Calculated properties

| Formula | Symmetry | Theory | Remark | Result | measured |
|---|---|---|---|---|---|
| Cl₆Cs₂GdLi elpasolite | - | r²SCAN+rVV10 | - | theoretical density 3.76 g/cm³; formation energy ΔEcp relative to the most competing phases -27 meV/atom; cohesive energy (E_coh) 4.05 eV atom⁻¹ | - |
| KLi₂NbO₄ | #152 | r²SCANh | - | computed smallest valence-to-conduction band separation at the same k-point 6.10 eV; theoretical density 3.24 g/cm³; formation energy ΔEcp relative to the most competing phases 46 meV/atom | - |
| InMg₃NaTe₅ | #156 | r²SCAN+rVV10 | - | theoretical density 4.42 g/cm³; formation energy ΔEcp relative to the most competing phases 26 meV/atom; cohesive energy (E_coh) 3.06 eV atom⁻¹ | - |
| LaO₄RuSr | #107 | r2SCAN | the magnetic order is undecided | magnetization M 0.1 μB per atom | - |
| GdMg₂Yb₂ | #139 | PBE | - | formation energy per atom -0.1 eV atom⁻¹ | - |
| cubic HfI₆Rb₂ | - | r²SCAN+rVV10 | - | G 7 GPa; elastic modulus 19 GPa | - |
| CuF₄Rb | #84 | PBE0 | - | computed E_gap 5.2 eV | - |
| Au₃K₃Sb₂ | #166 | PBE | - | formation energy per atom -0.5 eV atom⁻¹ | - |
| Au₂CuIn₃Mg₃ | #189 | r2SCAN | - | volume per atom 19 A^3/atom | - |
| Co₄Si₇Ta₄ | #139 | r2SCAN | - | volume per atom 13 A^3/atom | - |
| C₇Ni₂Os₂Ta₉ | #139 | r2SCAN | - | theoretical density 15.24 g/cm³; formation energy ΔEcp relative to the most competing phases 6 meV/atom; cohesive energy (E_coh) 8.11 eV atom⁻¹; density of states at the Fermi energy 0.29 per eV per atom | - |
| KSc(C2O4)2·2H2O | P6222 | HSE06 | - | computed E_gap 5.1 eV | - |
| Nb₃ReZr₂ | #166 | r2SCAN | - | formation energy per atom -0.2 eV atom⁻¹ | - |
| Cu₃NaS₄Zr | #215 | r2SCAN | - | computed smallest valence-to-conduction band separation at the same k-point 2.03 eV | - |
| monoclinic barium bismuth oxide | #12 | r2SCAN | - | volume per atom 17 A^3/atom | volume = 16.42 Å³/atom (diffraction) |
| cobalt(IV) oxide | #122 | r²SCAN+U | - | volume per atom 19 A^3/atom | CoO2 (Cm): volume = 10.12 Å³/atom (diffraction) |
| Al₂Ba₃P₄ | #15 | r2SCAN | - | volume per atom 28 A^3/atom | - |
| LiTlO2 | P3m1 | HSE06 | - | computed smallest valence-to-conduction band separation at the same k-point 2.25 eV | - |
| FeGeHMn₂O₈ | #6 | r2SCAN | - | maximum magnetic moment on an individual atom 3.79 Bohr magnetons; saturation magnetic polarisation Js 0.00 T; E(lowest non-FM order) − E(FM) -57.7 meV per magnetic atom | - |
| Sm(SeO3)Cl | Pnma | r²SCAN+rVV10 | 4f levels left out | computed E_gap 4.9 eV | - |
| Li₆Ni₁₃O₃₂Si₆ | #2 | r²SCAN+U | - | theoretical density 4.84 g/cm³ | - |
| Ba₃O₉Tc₂Ti | #123 | r2SCAN | - | formation energy per atom -2.7 eV atom⁻¹ | - |
| Ra3As2S8 | C2/c | r2SCAN | - | theoretical density 4.78 g/cm³; formation energy ΔEcp relative to the most competing phases -41 meV/atom; cohesive energy (E_coh) 3.88 eV atom⁻¹ | - |
| FeK₂Se₄Zr | #10 | r2SCAN | - | maximum magnetic moment on an individual atom 3.51 Bohr magnetons; saturation magnetic polarisation Js 0.00 T; E(lowest non-FM order) − E(FM) -17 meV per magnetic atom | - |
| Na2Ag2SnO4 | C2/m | HSE06 | - | computed smallest valence-to-conduction band separation at the same k-point 2.71 eV | - |
| La₆O₁₁Sr₂ | #12 | r2SCAN | - | magnetization M 0.0 μB per atom | - |
| CuS₂Sc | #122 | r²SCANh | - | computed E_gap 2.0 eV | CuS2Sc (P3m1): band gap = 2.05 eV (powder, diffuse reflection spectroscopy) |
| Ge₄Pd₄Tm₃ | #71 | PBE | - | G 57.8 GPa; elastic modulus 149 GPa | - |
| B₂Lu₂O₇Sr | #38 | r2SCAN | - | theoretical density 6.14 g/cm³; formation energy ΔEcp relative to the most competing phases 205 meV/atom; cohesive energy (E_coh) 6.69 eV atom⁻¹ | - |
| F₆ScTl₃ | #167 | HSE06 | - | computed E_gap 5.1 eV | - |
| Sm3MnFe2O9 | P1 | r2SCAN | - | volume per atom 12 A^3/atom | - |
| F₂FeO₃Sb₂ | #63 | r²SCAN+U | the magnetic order is undecided | magnetization M 0.5 μB per atom | - |